Formula & Space group & System & Method & Remark & Result & measured \\
\hline
IrPt2Sn & P4/mmm & - & GGA-PBEsol & - & K$_0$ 250 GPa & - \\
Ca$_2$Zr$_2$PbGeO$_{10}$ & P1, #1 & - & GGA-PBEsol & - & E$_{form}$ -2.58 eV/atom & - \\
BaCaAg$_2$Zn$_2$ & P-3m1, #164 & - & optB88-vdW & - & lowest Γ-point phonon frequency excluding acoustic modes (imaginary reported as negative) 64.90 cm⁻¹ & - \\
Y2SnTe4 & C2/m & - & GGA-PBEsol & - & K$_0$ 32 GPa & - \\
K$_2$TlBiI$_4$Br$_2$ & P1, #1 & - & GGA-PBEsol & - & polycrystalline transverse sound velocity 0.923 km/s; elastic-constant Debye temperature T$_D$ 88.38 K & - \\
Ga3Al2As3P2 & Cm & +2.25% shear strain between [001] and [010] & GGA-PBEsol & - & calculated E$_g$ (direct) 1.243 eV & - \\
Ga$_4$SnAs$_2$Se & I-42m, #121 & - & SevenNet-l3i5+D3(BJ) (machine-learned potential) & - & mean atomic volume 24.9 A^3/atom & - \\
MgZn$_4$Se$_2$Te$_3$ & R3m, #160 & -1% uniaxial strain along [1-100] & HSE & without LO-TO splitting & highest optical phonon frequency at Γ 303 cm⁻¹ & - \\
SnSi$_2$P$_3$ & P1, #1 & - & r2SCAN+rVV10 & - & mean atomic volume 22.5 A^3/atom & - \\
lead metastannate & R-3, #148 & at 6 GPa & r²SCAN & - & mean atomic volume 15.0 A^3/atom & PbSnO3 (Fd-3m) at ambient pressure: volume = 15.39 Å³/atom (diffraction) \\
Ca$_4$Au$_4$AsP$_3$ & Fmm2, #42 & - & r2SCAN+SOC & - & mean atomic volume 21.3 A^3/atom & - \\
Ti$_4$C$_2$SSe & P-6m2, #187 & - & MACE-MPA-0 (machine-learned potential) & - & mean atomic volume 13.0 A^3/atom & - \\